Relaxed structures from a DFT study of Ti on Hf's site in HfSiO4 (I41/amd)

They can include metastable forms and reference structures, such as a clean host or a free molecule. Learned potentials proposed many of the starting structures, and made any amorphous part.

A periodic cell (Hf15O64Si16Ti, charge -2, atomic moments summing to 1.8 μB), relaxed in r2SCAN with forces of up to 0.35 eV/Å left:
96
Lattice="6.5812 -6.5812 5.9708 6.5812 6.5812 5.9708 -6.5812 -6.5812 5.9708" pbc="T T T"
O -1.221 -1.645 2.661
O 1.221 -1.645 2.66
Si 0 -1.646 3.731
Hf 3.297 1.65 3.734
O 3.281 -2.861 4.135
O 3.285 -0.435 4.14
O -0.001 -2.868 4.801
O 0 -0.425 4.801
Hf 0.003 -4.943 5.228
Si 3.273 -1.651 5.234
O -4.494 -4.944 5.632
O -2.069 -4.934 5.641
O 2.071 -4.931 5.645
O 4.495 -4.942 5.628
O 2.069 1.641 5.642
O 4.496 1.65 5.634
O 4.424 -1.666 6.345
O 2.02 -1.645 6.272
Si -3.288 -4.939 6.716
Si 3.292 -4.935 6.717
Hf 0 -1.647 6.738
Ti 6.572 -1.638 6.689
Si 3.289 1.646 6.717
Hf 6.58 4.935 6.696
O -0.005 -6.151 7.14
O 6.561 -3.793 7.087
O 0.002 -3.724 7.124
O 6.604 0.505 7.088
O 6.584 -6.202 7.16
O 6.581 2.911 7.16
O -3.294 -6.158 7.791
O 3.297 -6.158 7.788
O -3.282 -3.735 7.801
O 3.283 -3.733 7.807
O 3.283 0.44 7.8
O 3.294 2.866 7.792
Hf -3.285 -8.229 8.207
Hf 3.286 -8.226 8.204
Si -0.002 -4.93 8.214
Si 6.576 -4.947 8.196
Hf 3.335 -1.643 8.19
Si 6.587 1.658 8.198
O -1.219 -8.244 8.591
O 1.22 -8.211 8.592
O -1.22 -1.645 8.624
O 1.221 -1.646 8.625
O 7.867 -1.692 8.76
O 5.302 -1.603 8.753
O -1.232 -4.91 9.27
O 1.225 -4.923 9.274
O 5.367 -4.945 9.297
O 7.792 -4.939 9.291
O 5.372 1.648 9.292
O 7.797 1.653 9.297
Si 0 -8.228 9.687
Hf 3.283 -4.93 9.7
Si 0 -1.646 9.702
Si 6.583 -1.647 9.714
Hf 3.287 1.64 9.7
Hf 9.88 1.636 9.705
O 3.295 -9.438 10.111
O 3.3 -7.013 10.107
O 3.276 -2.871 10.131
O 9.903 -2.88 10.135
O 3.263 -0.414 10.135
O 9.889 -0.42 10.132
O 0.048 -9.51 10.647
O -0.046 -6.949 10.651
O 0.002 -2.867 10.78
O 6.564 -2.866 10.812
O 0.001 -0.426 10.781
O 6.596 -0.427 10.812
Hf 0.003 -11.475 11.213
Si 3.305 -8.223 11.207
Hf -0.005 -4.979 11.213
Hf 6.581 -4.931 11.198
Si 3.284 -1.643 11.19
Si 9.88 -1.649 11.189
O 2.087 -4.931 11.597
O 4.51 -4.942 11.614
O 4.559 -8.229 12.244
O 2.153 -8.209 12.318
O 8.659 -1.652 12.262
O 2.078 -1.648 12.281
O 4.505 -1.641 12.264
O 11.086 -1.645 12.28
Si 3.289 -4.939 12.687
Hf 6.583 -1.646 12.685
O 6.579 -6.15 13.094
O 6.587 -3.722 13.112
O 3.299 -6.14 13.777
O 3.285 -3.718 13.76
Hf 3.246 -8.232 14.165
Si 6.585 -4.944 14.185
O 5.357 -4.952 15.244
O 7.815 -4.966 15.241
